First-principles data

formula & space group & case & theory & remark & result & observed \\
\hline
TiTa2Mo & F-43m & - & PBEsol+DMFT & - & largest lasting moment of a d shell in the paramagnet 0.204 μB; largest instantaneous moment of a d shell 1.775 μB; mass enhancement of the quasiparticles 1.088 & - \\
tausonite (SrTiO₃) & - & -2.4% (111) biaxial strain & mBEEF & - & volume 12 Å³/atom & unstrained SrTiO3 (Pm-3m): volume 11.91 Å³/atom (diffraction) \\
orthorhombic Mg₂CdSe₂Te & Cmc2₁ & - & PET-MAD-S 1.6 (machine-learned potential) & - & shear modulus (Hill average) 15.93 GPa; Young's modulus (Hill average) 42.65 GPa; Poisson's ratio (Hill average) 0.339; longitudinal speed of sound in a polycrystal 3.933 km/s; transverse speed of sound in a polycrystal 1.942 km/s; elastic Debye temperature 210.6 K & - \\
tetragonal Ti₃Cu₄ intermetallic & I4/mmm & - & MS-B86bl & - & volume 14 Å³/atom & volume 13.86 Å³/atom (diffraction) \\
monoclinic Ag₂ZnSiS₂Se₂ & C2 & - & DFT-HSE06 & - & theoretical band gap 1.9 eV & - \\
orthorhombic Ir₃Co₁₃ intermetallic & Cmm2 & - & DFT-PBEsol & - & volume 11 Å³/atom & - \\
triclinic C₂₀H₁₀N₂ & P-1 & at a pressure of 4 GPa & GW (G0W0 from HSE06) & - & theoretical band gap 2.1 eV & - \\
cubic NaSrHgBi intermetallic & F-43m & -3% (001) biaxial strain & DFT-PBEsol & - & energy relative to the unstrained cell 11.18 meV/atom; mean in-plane stress, positive in tension -2.002 GPa & - \\
rhombohedral Sn₃WSe₈ (tin tungsten selenide) & R-3m & - & rMS-RPBEl & doubtful: it includes the strain energy of another functional's geometry & energy of formation -0.2 eV/atom & - \\
rhombohedral PbSrSbBr & R3m & - & rev-vdW-DF2 & - & mean electron mass 0.23 m_e & - \\
orthorhombic TiRhPtCu intermetallic & Pmmm & at a pressure of 4.5 GPa & HISS & - & volume 13 Å³/atom & - \\
orthorhombic MgCrGaO₄ (magnesium chromium gallium oxide) & Imma & - & BEEF-vdW & not the ground state & net moment 0.4 μB/atom & - \\
cubic ThRhP (thorium rhodium phosphide) & F-43m & - & MACE-MPA-0 (machine-learned potential) & without LO-TO splitting & top optical phonon 172 cm-1 & - \\
1T-SiTe2 & P-3m1 & +2.4% uniaxial strain along [1-100] & HSE06+D3(BJ) & - & mean Fermi velocity 5.374 10⁵ m/s; energy relative to the unstrained cell 2.526 meV/atom; uniaxial stress, positive in tension 1.530 GPa & - \\
monoclinic HfSnS₄ (hafnium tin sulfide) & C2/m & -3% (100) biaxial strain & r2SCAN+D3(BJ) & - & volume 22 Å³/atom & - \\
monoclinic CH₇N₇O₄ & Pc & +2.4% (001) biaxial strain & HSE06+D3(BJ) & - & theoretical smallest direct gap 3.976 eV & - \\
orthorhombic MnFe intermetallic & Cmmm & +1.2% (010) biaxial strain & DFT-PBEsol & doubtful & net moment 0.0 μB/atom & - \\
orthorhombic HfFePb intermetallic & Pnma & - & PET-OMat-S (machine-learned potential) & - & volume 19 Å³/atom & - \\
tetragonal TaMnIrRh intermetallic & I-4m2 & - & DFT-HSE06 & doubtful: it relaxed to a cell whose proportions differ from the given one's by over 8% & theoretical band gap 0.0 eV & - \\
tetragonal BaCuPS₄ & I-4 & +1.5% (001) biaxial strain & Hartree-Fock & - & theoretical band gap 10.2 eV & - \\
trigonal Rb₂AlF₆ (rubidium aluminum fluoride) & P-3m1 & at a pressure of 15 GPa & PET-MAD-S 1.6 (machine-learned potential) & - & bulk modulus 105 GPa & - \\
orthorhombic MgVO₃ (magnesium vanadium oxide) & Cmcm & - & DFT-PBEsol & - & reflectance at 589 nm 10.08 %; refractive index at 589 nm 1.895; extinction coefficient at 589 nm 0.222; refractive index at 193 nm 2.038 & - \\
PtVGeSi & P4mm & - & r2SCAN+rVV10 & doubtful & mean Fermi velocity 3.380 10⁵ m/s & - \\
FeCu2 & Fmmm & - & PET-OMat-S (machine-learned potential) & not the ground state & energy of formation 0.1 eV/atom & - \\
rhombohedral Sc₄CoAu₂Ga intermetallic & R-3m & - & DFT-PBEsol & - & density of states within about 0.2 eV of the Fermi level 0.660 states/eV per atom; shear modulus (Hill average) 37.50 GPa; Young's modulus (Hill average) 101.2 GPa; elastic constant C11 166.2 GPa; elastic constant C12 97.99 GPa; elastic constant C13 71.08 GPa & - \\
hexagonal CrN₂ (chromium nitride) & P-6m2 & - & DFT-r2SCAN & - & lattice constant a 2.716 Å; lattice constant c 3.690 Å; density 5.635 g/cm³; mean distance to the nearest neighbour 1.549 Å & - \\
tetragonal LaY₂Co₂B₂O₃ & I4/mmm & +1% (001) biaxial strain & DFT-PBEsol & - & volume 12 Å³/atom & - \\
monoclinic AuHg₂GaSe₃S & Cm & - & DFT-r2SCAN & - & mean distance from the Au site to its 4 nearest neighbours 2.685 Å & - \\
rhombohedral Nb₈CuNi₃Ga₁₂ intermetallic & R-3m & - & DFT-PBEsol & - & volume 14 Å³/atom & - \\
CdAl4P4Se & R3m & - & PET-OMat-S (machine-learned potential) & without LO-TO splitting & top optical phonon 444 cm-1 & - \\
Ba2HfNbO6 & Fm-3m & +3% biaxial strain in the (111) plane, other dimensions held & DFT-r2SCAN & doubtful & energy relative to the unstrained cell 29.63 meV/atom & - \\
triclinic NaSnBr₃ (sodium tin bromide) & P1 & - & PET-MAD-S 1.6 (machine-learned potential) & doubtful: it includes the strain energy of another functional's geometry & energy of formation -1.3 eV/atom & - \\